Simulation summary

| Crystal | Space group | System | observed | Functional | Remark | Result |
|---|---|---|---|---|---|---|
| SiGe | I-4m2 | neutral Si-on-Ge antisite (next to 2 Ge and 2 Si), under -0.8% of biaxial strain in the (001) plane, 30-atom cell, Ge-rich | - | DFT (PBEsol) | - | formation energy -0.06 eV |
| rock-salt hafnium(III) nitride | - | v_N× center, 32-atom cell | - | DFT (PBE) | - | density of states within about 0.4 eV of the Fermi level 0.315 states/eV per atom |
| Ag1 Zn1 Zr4 | Cmmm | - | - | DFT (PBE) | - | formation energy -0.13 eV/atom |
| epsilon-iron monosilicide | - | (0 0 1) face, 11.1 Å film | - | r2SCAN meta-GGA | - | surface energy 2.05 J/m2 |
| As3 Ga1 In2 | Imm2 | - | - | DFT (PBEsol) | - | lattice constant a 4.196 Å; lattice constant b 12.62 Å; lattice constant c 5.963 Å; density 5.515 g/cm³; mean distance to the nearest neighbour 2.521 Å; mean distance from In to its 4 nearest neighbours 2.625 Å |
| Fe3PtPd4Ni4 | Pm | - | - | SevenNet-0 (machine-learned potential) | - | shear modulus (Hill average) 48.15 GPa; Young's modulus (Hill average) 130.5 GPa; Poisson's ratio (Hill average) 0.355 |
| Al2 Ni1 Ru1 | Fm-3m | Al_Ru× center, 32-atom cell, from the pure elements | - | SevenNet-l3i5 (machine-learned potential) | - | formation energy 1.43 eV |
| CuAu-ordered GaSb0.5As0.5 | - | Al_Ga center, 1 in 16 | - | DFT (PBE) | - | substitution energy -0.12 eV |
| C2 Ge1 Pb3 | C222_1 | - | - | r2SCAN meta-GGA | - | theoretical band gap 0.00 eV |
| A-type Y2O3 | P-3m1 | (0001) surface, 5.8 Å film | Y2O3 (Ia-3): electron affinity 1.84 eV | r2SCAN meta-GGA | - | electron affinity 2.08 eV |
| C1 Si6 Sn1 | R3m | - | - | DFT (PBE) | - | density of states within about 0.4 eV of the Fermi level 0.142 states/eV per atom |
| Cs4NaLiCo2F12 | R3m | - | - | MACE-MPA-0 (machine-learned potential) | - | highest zone-centre vibration of the computed cell 493.4 cm⁻¹ |
| Hf5 Zr1 | P-6m2 | (11-20) face, 9.5 Å film | - | DFT (PBEsol) | doubtful | density of states within about 0.2 eV of the Fermi level 0.799 states/eV per atom |
| ordered Al0.25Ga0.75P | P-43m | - | - | PET-MAD-S 1.6 (machine-learned potential) | - | formation energy -0.57 eV/atom |
| Cu2O (red copper oxide) | Pn-3m | (1 1 1) face, 9.8 Å film | ionisation energy 5.62 eV (cuprite, simple cubic, (111) face, 300 K, photoemission with 6 eV laser light) | r2SCAN meta-GGA | - | ionization energy 4.81 eV |
| Sb4Se3Te3 | Pm | sheet, 2 layers | - | r²SCAN+D4 | - | mean electron effective mass 0.14 m_e |
| V2CN | P4/mmm | - | - | DFT-LDA | - | volume 8.4 Å³/atom |
| NiAs-type CrTe | P63/mmc | - | saturation moment per atom 1.2 μB (extrapolated to 0 K) | DFT (PBEsol) | - | net magnetic moment 1.80 μB/atom |
| ordered YSc0.5In0.5N2 | C2/m | (0 1 0) face, 8.4 Å film | - | HSE03 | - | theoretical smallest direct gap 1.091 eV |
| InAs | Pa-3 | (001) surface, 11.3 Å film | InAs (F-43m): surface energy 0.43 J/m² (single crystal, (110) face, indentation) | DFT (PBE) | - | surface energy 0.34 J/m2 |
| ordered Na0.5Li0.5Pt2 | F-43m | v_Na× center, 24-atom cell, from the pure elements | - | DFT (PBEsol) | - | formation energy 2.49 eV |
| NaCl-type gallium mononitride | - | (0 0 1) face, 12.8 Å film | - | WC | - | surface energy 1.13 J/m2 |
| Al1 Ga1 In1 N3 | Cm | - | - | DFT (PBEsol) | - | lattice constant a 12.11 Å; lattice constant b 3.263 Å; lattice constant c 7.782 Å; density 5.681 g/cm³; mean distance to the nearest neighbour 1.943 Å; β of the conventional cell 105.3 ° |
| Au4AsP5 | Cm | - | - | r2SCAN meta-GGA | - | energy of mixing from Au2P3 and Au2As3 in the C2/m structure -11.19 meV/atom |